formula, symmetry, system, measured, method, remark, result
Ta2WCN2, Amm2, -, -, DFT-LDA, -, electronic DOS in a window of about ±0.2 eV centered on the Fermi energy 0.137 states/eV per atom
Sr2AlTaO6, P4/mmm, "+2% biaxial strain parallel to (001), zero out-of-plane strain", -, GGA-PBEsol, doubtful, reciprocal of the direction-averaged inverse hole effective mass 1.259 m₀
Al5N2P2As, Cm, -, -, MACE-MPA-0 (machine-learned potential), -, polycrystalline shear modulus in the Voigt-Reuss-Hill approximation 45.70 GPa; VRH-averaged elastic modulus E 119.9 GPa
2H-LiNbS2, P63/mmc, -, -, CHGNet 0.3.0 (machine-learned potential), -, lowest Γ-point phonon frequency excluding acoustic modes (imaginary reported as negative) 39.95 cm⁻¹
H2CdGeO4, Pm, "+1% biaxial strain parallel to (001), zero out-of-plane strain", -, GGA-PBEsol, -, "calculated direct gap E_g,dir 1.313 eV"
beta-Zr2N2S, -, +1.5% [1-100] uniaxial strain, "unstrained Zr2N2S (P63/mmc): a = 3.611, c = 12.818 Å (diffraction)", DFT-LDA, -, a 3.606 Å; cell length c 12.58 Å; calculated density 5.749 g/cm3; average distance from each atom to its closest neighbor 2.242 Å; minimum first-shell distance around Zr 2.111 Å; longest center-to-vertex distance in the Zr coordination polyhedron 2.154 Å
cubic TaC, -, -, "shear modulus = 220 GPa (B1, 300 K), Young's modulus = 560 GPa, C11 = 595 GPa (B1, single crystal, ultrasonics), C12 = 150 GPa (B1, single crystal, neutron data)", DFT-LDA, -, electronic DOS in a window of about ±0.2 eV centered on the Fermi energy 0.308 states/eV per atom; ⟨v_F⟩ 9.682 10⁵ m/s; polycrystalline shear modulus in the Voigt-Reuss-Hill approximation 239.1 GPa; VRH-averaged elastic modulus E 587.2 GPa; single-crystal elastic constant C11 813.0 GPa; single-crystal elastic constant C12 133.7 GPa
cubic BaTiO3, -, "+2.25% shear, axes [001] and [110]", "unstrained BaTiO3 (Pm-3m): band gap = 3.41 eV (thermal gap from high-temperature equilibrium conductivity (above 600 C), conductivity minimum vs PO2)", vdW-DF-cx, -, "calculated direct gap E_g,dir 1.806 eV"
hexagonal-diamond Ge, -, +1.2% biaxial strain parallel to (0001), "unstrained Ge (Fd-3m): volume = 22.63 Å³/atom (298 K, diffraction)", rev-vdW-DF2, -, volume 24 Å3/atom
HfZrN2, P-6m2, -1.6% biaxial strain in the (0001) plane, -, DFT-LDA, -, out-of-plane strain ε_⊥ for the (0001) orientation 0.887 %
Mn2NiCuSb2, R3m, -0.8% [0001] uniaxial strain, -, PET-OMat-S (machine-learned potential), -, volume 18 Å3/atom
ordered Ga0.5Al0.5P, P3m1, "+1.6% [0001] uniaxial strain, lateral dimensions fixed", -, GFN1-xTB (tight binding), -, E_strain 2.457 meV per atom; longitudinal stress in uniaxial tension (+) or compression (−) 2.218 GPa
ordered Sc0.25Ga0.25Al0.5N, Pm, -, -, PET-MAD-S 1.6 (machine-learned potential), -, formation energy from the elements -1.4 eV/atom
FePtNi2, Pmma, -1.5% biaxial strain parallel to (100), -, LAK, -, electronic DOS in a window of about ±0.2 eV centered on the Fermi energy 0.467 states/eV per atom; spin polarisation in the vicinity of the Fermi level -51.61 %; largest atomic spin magnetic moment 3.345 μB
ScBa2TaO6, Amm2, -, -, TPSS, -, CBM effective mass 0.53 m₀
Al3B5Sb8, P3m1, -, -, PBE+D4, -, electronic DOS in a window of about ±0.4 eV centered on the Fermi energy 0.368 states/eV per atom